Simulation summary

crystal; space group; system; method; remark; highest phonon wavenumber at q = 0 (without LO–TO splitting) [cm-1]; measured
NaYAsBr; R3m, No. 160; under biaxial strain of -1% in the (0001) plane; PET-OMAD-S (machine-learned potential); without LO-TO splitting; 214; -
β-GaSe; -; -; DFT (LDA); without LO-TO splitting; 313; highest zone-centre phonon 306.4 cm⁻¹ (hexagonal layered (beta), single crystal, Raman scattering)
Hf2VO6; P-3m1, No. 164; -; DFT-PBEsol; without LO-TO splitting; 614; -
rocksalt GaAs; -; -; GFN1-xTB (tight binding); without LO-TO splitting; 105; GaAs (F-43m): highest zone-centre phonon 267.5 cm⁻¹ (zone-centre TO phonon)
ordered Sn0.5Ge0.25Si0.25; R3m, No. 160; -; PET-OMAD-S (machine-learned potential); without LO-TO splitting; 354; -
B27 TiSi; -; +1% [010] uniaxial strain, lateral dimensions fixed; PET-OMat-S (machine-learned potential); without LO-TO splitting; 430; -
ZrCrCu6; Pmm2, No. 25; -; MACE-MPA-0 (machine-learned potential); without LO-TO splitting; 225; -
ZrTiTe4; -; sheet; r2SCAN+D3(BJ)-ATM; without LO-TO splitting; 253; -
SiO2; P6522; +0.75% uniaxial strain along [0001]; DFT-PBEsol; without LO-TO splitting; 1237; unstrained SiO2 (rutile (stishovite), P42/mnm): highest zone-centre phonon 967 cm⁻¹ (Raman scattering)
NaPSSe; R3m; -; PET-OMAD-S+D3(BJ) (machine-learned potential); without LO-TO splitting; 376; -
SiGe; P63mc; -1.5% biaxial strain in the (0001) plane; DFT-PBEsol; without LO-TO splitting; 498; Si0.5Ge0.5 (diamond-type random alloy, Fd-3m): highest zone-centre phonon 490 cm⁻¹ (film, 300 K, Raman scattering)
ordered W0.5Mo0.5S2; P-6m2, No. 187; under biaxial strain of +1.5% in the (0001) plane; PBE+D3(BJ); without LO-TO splitting; 460; -
ordered In0.5Ga0.5P; P3m1, No. 156; -; vdW-DF; without LO-TO splitting; 322; In0.5Ga0.5P (alloy, F-43m): highest zone-centre phonon 372 cm⁻¹ (infrared transmission)
ZrSiGe2; P3m1; -; PET-OMAD-S (machine-learned potential); without LO-TO splitting; 348; -
wurtzite AlAs; P63mc; -; GFN1-xTB (tight binding); without LO-TO splitting; 343; AlAs (zinc blende, F-43m): highest zone-centre phonon 363 cm⁻¹ (Raman)
InGaSeTe; R3m, No. 160; +3% biaxial (0001) strain at constant perpendicular cell length; PBE+D3(BJ); without LO-TO splitting; 238; -
CuPt-ordered In0.5Ga0.5As; -; under biaxial strain of +1.6% in the (0001) plane; DFT-PBE; without LO-TO splitting; 229; -
GeSe; -; freestanding sheet; DFT-PBE; without LO-TO splitting; 232; -
HfGeO4; Cmmm, No. 65; -; DFT-PBE; without LO-TO splitting; 769; -
GaSbSe2Te; -; freestanding sheet, +4.5% equibiaxial in-plane strain; DFT (LDA); without LO-TO splitting; 197; -
HfRh3; Pm-3m, No. 221; -; SevenNet-l3i5 (machine-learned potential); without LO-TO splitting; 191; -
B2 MgAg; Pm-3m; -; DFT-PBEsol; without LO-TO splitting; 210; -
B4As3Sb; Cm, No. 8; under biaxial strain of -2% in the (001) plane; DFT-PBEsol; without LO-TO splitting; 730; -
lithium formate monohydrate (LiCH3O3); -; under biaxial strain of -1.5% in the (001) plane; MACE-MPA-0+D3(BJ) (machine-learned potential); without LO-TO splitting; 3428; -
γ-CuBr; F-43m, No. 216; uniaxial strain ∥ [110]: +0.8%; PET-MAD-S 1.6 (machine-learned potential); without LO-TO splitting; 137; unstrained CuBr (F-43m): highest zone-centre phonon 138 cm⁻¹ (single crystal, 80 K, Raman)
NbW2HfSe8; Pmm2, No. 25; -; GFN1-xTB (tight binding); "doubtful: it relaxed to a cell whose proportions differ from the given one's by over 8%; without LO-TO splitting"; 256; -
Co2PBi; P-6m2, No. 187; -; PET-OMat-S (machine-learned potential); without LO-TO splitting; 349; -
GeC; P3m1; -; DFT (r2SCAN); without LO-TO splitting; 785; -
K2NiF6; Fm-3m; on the lattice of Rb2NiF6; DFT-PBE; without LO-TO splitting; 597; -
HfTiSO; P3m1, No. 156; at the lattice parameters of HfZrSO; DFT-PBEsol; without LO-TO splitting; 326; -
InGa2NAs2; P3m1; -; PET-OMAD-S (machine-learned potential); without LO-TO splitting; 552; -
InAlO3; R-3c, No. 167; at the lattice parameters of LaAlO3; MACE-MPA-0 (machine-learned potential); without LO-TO splitting; 570; -